Simulation summary

Nb2CO2, two-dimensional crystal
functional: rSCAN
vacuum work function: 5.89 eV

VCl3 (R-3), at 4 GPa
functional: LDA
density of states N(E) averaged over approximately EF ± 0.2 eV: 0.807 states/eV per atom
DOS spin polarization near EF: 100 %
maximum atom-resolved spin moment: 1.633 Bohr magnetons

MgZn3O4 (Pm, No. 6)
functional: LDA
hole effective mass (harmonic mean over directions): 0.607 mₑ

Sn3SiO8 (R-3), +2% uniaxial strain along [11-20]
functional: vdW-DF-cx
strain energy: 3.775 meV/atom
σ (uniaxial, tension positive): 5.658 GPa

K2CdH2Br2 (P4/mmm, No. 123)
functional: MACE-MPA-0+D3(BJ) (machine-learned potential)
minimum optical phonon frequency ω_min at the Γ point (imaginary modes negative): 42.93 cm-1

Pd6GeSi2 (P-62m, No. 189), +1% biaxial strain in the (0001) plane
functional: r2SCAN
density of states N(E) averaged over approximately EF ± 0.2 eV: 0.199 states/eV per atom
mean in-plane stress σ∥ (positive = tensile): 0.740 GPa

Ba3Sc2O6 (I4/mmm, No. 139)
functional: MACE-MPA-0 (machine-learned potential)
Hill shear modulus: 42.83 GPa
polycrystalline Young's modulus (Hill): 111.6 GPa
elastic tensor component C11: 138.0 GPa
elastic tensor component C12: 89.55 GPa
elastic tensor component C13: 58.82 GPa
elastic tensor component C33: 158.2 GPa

tungsten dinitride (P-6m2, No. 187), +2% uniaxial strain along [1-100]
functional: PBE
strain energy: 5.951 meV/atom
σ (uniaxial, tension positive): 9.710 GPa

hafnium germanate (Cmmm, No. 65)
functional: PBE+U
mean atomic volume: 11.3 Å^3/atom
experiment: HfGeO4 (I41/a): volume = 10.34 Å³/atom (diffraction)

Ba2PCl (R-3m), +1.5% biaxial strain in the (10-10) plane
functional: HSE06@PBE
calculated bandgap energy: 1.83 eV

Cd3ZnTe4 (Cm), +3% biaxial strain in the (001) plane
functional: LDA
hole effective mass (harmonic mean over directions): 0.183 mₑ
strain energy: 9.977 meV/atom
mean in-plane stress σ∥ (positive = tensile): 1.619 GPa

Ta5NbSb2 (P-4m2, No. 115), +2% biaxial strain in the (001) plane, other dimensions held
functional: LAK
density of states N(E) averaged over approximately EF ± 0.2 eV: 0.360 states/eV per atom
strain energy: 20.81 meV/atom
mean in-plane stress σ∥ (positive = tensile): 8.304 GPa

ZrTa3Nb4N8 (P3m1, No. 156), +1% biaxial strain in the (0001) plane
functional: r2SCAN
cell length a: 3.014 Å
lattice parameter c: 22.29 Å
theoretical density: 10.59 g cm⁻³
⟨dNN⟩: 2.216 Å
shortest Nb–X distance (X in the first shell): 2.187 Å
maximum first-shell Nb–neighbour separation r_max: 2.242 Å

titanium dioxide (P3221, No. 154), -1.6% biaxial strain in the (0001) plane
functional: PBE+D2
strain energy: -5.322 meV/atom
mean in-plane stress σ∥ (positive = tensile): 0.819 GPa

TiTaRuCu (F-43m)
functional: PBE
density of states N(E) averaged over approximately EF ± 0.2 eV: 0.810 states/eV per atom
mean carrier speed at the Fermi energy: 2.642 10⁵ m/s

AlV (P-6m2), +1.5% biaxial strain in the (0001) plane
functional: PBEsol
lattice strain Δd/d0 of the (0001) planes: -0.601 %

rock salt zinc selenide
functional: WC
remark: doubtful: it includes the strain energy of another functional's geometry
energy relative to zinc blende: 255.1 meV/atom

BiSbSe3, two-dimensional crystal
functional: HSE06
remark: doubtful
electron affinity: 5.01 eV

TiTa2NbN4 (P2/m, No. 10)
functional: PW91
density of states N(E) averaged over approximately EF ± 0.2 eV: 0.434 states/eV per atom

InGaSb2 (P3m1, No. 156), -2% biaxial strain in the (0001) plane
functional: PBEsol
mean atomic volume: 30.4 Å^3/atom

CsRbCl2 (P-3m1, No. 164)
functional: PBE
formation enthalpy: -2.00 eV atom⁻¹

Y2HfGeO7 (Cm, No. 8)
functional: PBE
remark: doubtful: it includes the strain energy of another functional's geometry
formation enthalpy: -3.05 eV atom⁻¹

AgH4GaO4 (P2/m, No. 10), at 3 GPa
functional: PBE+D3(BJ)
mean atomic volume: 8.5 Å^3/atom

Ge8Se3Te5 (Cm, No. 8), +3% biaxial strain in the (001) plane, other dimensions held
functional: r2SCAN
strain energy: 9.794 meV/atom
mean in-plane stress σ∥ (positive = tensile): 1.970 GPa